Computed values

Compound; Space group; Case; experimental value; Method; Result
epsilon-indium monoselenide; -; -; band gap = 1.31 eV (4 K, near-band-edge photoluminescence peak); G0W0@r²SCAN; calculated band gap by G0W0 1.20 eV
TiPb₂O₄; P4₂/mbc, tetragonal; -; -; DFT-r2SCAN; "density 7.67 g/cm³; energy above competing phases 22 meV/atom; cohesive energy 5.23 eV/atom"
RaZn3O4; P3121; (10-10) surface; -; band alignment in G0W0 (on r²SCAN's bands); "ionisation energy by G0W0 at the most stable face 5.69 eV; electron affinity by G0W0 2.53 eV"
Na₄O₅S; P2₁, monoclinic; -; -; r²SCAN+rVV10; "density 2.43 g/cm³; energy above competing phases 34 meV/atom; cohesive energy 3.98 eV/atom"
thorium dinitride; C2/c, monoclinic; -; -; DFT-r2SCAN; "density 10.05 g/cm³; energy above competing phases 146 meV/atom; cohesive energy 6.46 eV/atom"
Al₂AgNaF₈; Amm2, orthorhombic; -; -; an optimally tuned hybrid (PBE-based); "tuned share of exact exchange at short range 48.6 %; spread of the Wannier function that it's tuned on 1.72 Å²"
In₂PtPd; Cmcm, orthorhombic; (131)-oriented surface; -; DFT-r2SCAN; surface energy 0.83 J/m2
scandium diboride; I4₁/amd, tetragonal; (110)-oriented surface; ScB2 (P6/mmm): work function = 2.9 eV (Richardson constant 4.6, thermionic emission); DFT-r2SCAN; work function 3.59 eV
Ca₄Li₄Sb₃As; Pm, monoclinic; -; -; r²SCAN+rVV10; "density 3.74 g/cm³; energy above competing phases 13 meV/atom; cohesive energy 3.36 eV/atom"
LaBa₂₄O₂₅; I4/m, tetragonal; -; -; DFT-r2SCAN; "shear modulus 37 GPa; Young's modulus 95 GPa"
Li₃As₄O₁₂; C2/m, monoclinic; -; -; DFT-r2SCAN; "density 4.54 g/cm³; energy above competing phases 189 meV/atom; cohesive energy 4.04 eV/atom"
Ra2P; R-3m; -; -; r²SCAN+D4; bulk modulus 12 GPa